Simulation summary

We ran GGA-PBEsol on WC-type VC (+2% biaxial (0001) strain at constant perpendicular cell length) and found that its N(E) within ~0.2 eV of EF is 0.829 states/eV per atom, its mean Fermi velocity ⟨vF⟩ is 2.543 10⁵ m/s, its electron spin polarization in an energy window around EF is -7.54 %, its maximum atom-resolved spin moment is 0.537 μB, its strain energy is 13.31 meV per atom and its avg. in-plane stress (+ = tension) is 11.70 GPa.
We ran SevenNet-0 (machine-learned potential) on NbC [F-43m] and found that its Voigt–Reuss–Hill shear modulus is 39.26 GPa, its Hill Young's modulus EH is 110.8 GPa, its elastic tensor component C11 is 261.1 GPa, its elastic tensor component C12 is 180.8 GPa, its elastic tensor component C44 is 38.69 GPa and its isotropic Poisson ratio (VRH) is 0.411. As measured, NbC (Fm-3m) has a Young's modulus of 580 GPa. As measured, NbC (cubic, Fm-3m) has a shear modulus of 200 GPa (293 K). As measured, NbC (fcc, Fm-3m) has a Poisson's ratio of 0.21.
We ran WC on Si2GeO6 [C2] and found that its calculated E_gap is 4.55 eV.
We ran GGA-PBEsol on YTaO4 [P-4m2] (remark: doubtful) and found that its electron effective mass m* is 0.67 m0.
When RbAgO [I4/mmm] (I4/mmm before relaxation) is calculated with r²SCAN, the average volume per atom is 24.4 Å³ per atom. Experimentally, RbAgO (I4/mmm) has a volume of 23.74 Å³/atom (diffraction).
When ScTaO4 [I-4m2] ([100] axis strained by +3%, remaining dimensions unchanged) is calculated with r²SCAN, the harmonic average of the effective mass of holes over crystal directions is 2.311 m0 and the uniaxial normal stress (compression negative) is 10.67 GPa.
When CuBiTe2 [R3m] (at 3 GPa) is calculated with GGA-PBE, the N(E) within ~0.2 eV of EF is 0.361 states/eV per atom and the mean Fermi velocity ⟨vF⟩ is 4.287 10⁵ m/s.
We ran r²SCAN on Ga2AlP3 [P3m1] (+1% biaxial strain in the (0001) plane) and found that its strain energy is 2.521 meV per atom and its avg. in-plane stress (+ = tension) is 1.996 GPa.